Computed values

RhSc4Sb (P2_1/m, #11)
functional: r2SCAN meta-GGA
E_form: -0.72 eV atom⁻¹

AlGa2BaGe (Imm2, #44)
functional: r2SCAN meta-GGA
E_form: -0.42 eV atom⁻¹

Ga2CuCa8 (C2/m, #12)
functional: r2SCAN meta-GGA
E_form: -0.21 eV atom⁻¹

La2Rh3PdGe4 (P-4m2)
functional: r2SCAN meta-GGA
E_form: -0.91 eV atom⁻¹

PaNa4F10 (P4/m, #83)
functional: r2SCAN meta-GGA
E_form: -3.27 eV atom⁻¹

PdRh2Zr (P4/mmm, #123)
functional: r2SCAN meta-GGA
E_form: -0.73 eV atom⁻¹

Y8Sb4AsSe3 (R-3m, #166)
functional: r2SCAN+rVV10
E_form: -1.71 eV atom⁻¹

AuNb6Ta5 (Immm, #71)
functional: r2SCAN meta-GGA
E_form: -0.03 eV atom⁻¹

Mo7Hf (Im-3m, #229)
functional: r2SCAN meta-GGA
E_form: -0.03 eV atom⁻¹

Bi2MoO10Te2 (C2/c, #15)
functional: r2SCAN+rVV10
E_form: -1.54 eV atom⁻¹

Hf3Mn2Al (P4/mmm)
functional: r2SCAN meta-GGA
E_form: -0.15 eV atom⁻¹

PbSrBa2S4 (Imma, #74)
functional: r2SCAN+rVV10
E_form: -2.00 eV atom⁻¹

PuSc2K3S6 (C2/m, #12)
functional: r2SCAN meta-GGA
E_form: -2.01 eV atom⁻¹

Bi25FeO39 (R3)
functional: r2SCAN+U
E_form: -1.38 eV atom⁻¹
lab value: Bi25FeO39 (I23): formation enthalpy -7701 kJ/mol (298.15 K, solution calorimetry)

Ga3Zn (P4/mmm, #123)
functional: r2SCAN meta-GGA
E_form: 0.15 eV atom⁻¹

Pd2La6C (P2_1/c, #14)
functional: r2SCAN meta-GGA
E_form: -0.44 eV atom⁻¹